Calculated properties

Crystal; Symmetry; Case; experimental value; Functional; Result
BiCu₂LaO₂Se₂; Cmm2; -; -; PBEsol; "median energy of the optical transitions 3.979 eV; hole mass (harmonic mean over directions) 1.278 m_e"
AuSb₃O₆; P2/m; keeping the AuBi₃O₆ lattice; -; PBEsol; "mean distance to the nearest neighbour 2.107 Å; mean distance from the Sb site to its first shell of neighbours 2.411 Å"
tetragonal beta-bismuth trioxide; -; -; band gap 2.58 eV (β, tetragonal); HSEsol; theoretical band gap 2.55 eV
Ba₂GeTe₃; P3̄m1; -; -; PET-OMat-S (machine-learned potential); lowest optical phonon at the zone centre (negative if imaginary) -40.07 cm⁻¹
chloranil (C₆Cl₄O₂); -; -; a = 8.575, b = 5.69, c = 8.7 Å (single crystal, 100 K, single-crystal X-ray diffraction, on the paper's own axes); HSE06+D3; "lattice constant a 8.689 Å; lattice constant b 5.843 Å; lattice constant c 8.722 Å; density 1.917 g/cm³; mean distance to the nearest neighbour 1.413 Å; β of the conventional cell 105.9 °"
MoMnP₂; P6₃/mmc; -; -; r2SCAN; bulk modulus 150 GPa
Sn4S4SeTe3; P3m1; -; -; HSE06+D3(BJ); density of states within about 0.4 eV of the Fermi level 0.166 states/eV per atom
Ni12AlP3; P4/mmm; -; -; PBEsol; density of states within about 0.4 eV of the Fermi level 0.746 states/eV per atom
SnFe₇; I4/mmm; -3% axial strain along [001] at fixed cross-section; -; r2SCAN; theoretical band gap 0.00 eV
Be₇HgS₆Se₂; P3m1; -; -; PBEsol; formation energy -0.86 eV per atom
PtHf₃Se₈; P1̄; C2/m-ordered; -; r²SCAN0; theoretical band gap 1.49 eV
Mg2Hg2Zn3CuS8; Pm; on the lattice of Mg2Hg2Zn3CdS8; -; r2SCAN; density of states within about 0.4 eV of the Fermi level 0.317 states/eV per atom